{"formula": "WSSe", "case": "freestanding sheet, biaxial strain ε∥ = -1.5%", "xc": "MACE-MPA-0 (machine-learned potential)", "lowest ω_opt(Γ) (< 0 if imaginary) [cm-1]": 178.1}
{"formula": "LiOH", "sg": "P4/nmm, #129", "xc": "PBE+D3(BJ)", "atomic volume [Å3/atom]": 8.3, "experiment": "volume = 9.08 Å³/atom (diffraction)"}
{"formula": "In5GaAs6", "sg": "Pm", "case": "-1.5% biaxial strain in the (010) plane", "xc": "DFT (PBE)", "cell parameter a [Å]": 7.374, "b-axis lattice constant [Å]": 4.366, "lattice parameter c [Å]": 10.43, "ρ_calc [g/cm^3]": 5.409, "mean nearest-neighbour (NN) spacing [Å]": 2.596, "shortest Ga–X distance (X in the first shell) [Å]": 2.489}
{"formula": "cubic ZrBaO3", "case": "P = 4 GPa", "xc": "MACE-MPA-0 (machine-learned potential)", "incompressibility [GPa]": 168}
{"formula": "SnIr2Mn2Si", "sg": "Pmn21, #31", "xc": "DFT (PBE)", "DOS near EF (about ±0.4 eV) [states/eV per atom]": 0.515, "spin polarisation near the Fermi level [%]": -18.95, "largest on-site spin moment [μ_B]": 3.562}
{"formula": "AlYBN3", "sg": "P3m1, #156", "xc": "AM05", "harmonic mean of the directional hole effective masses [m₀]": 0.888}
{"formula": "WTiO4", "sg": "Cmmm, #65", "xc": "DFT (PBE)", "incompressibility [GPa]": 234}
{"formula": "NiGe", "sg": "Pm-3m, #221", "xc": "DFT (PBEsol)", "incompressibility [GPa]": 155}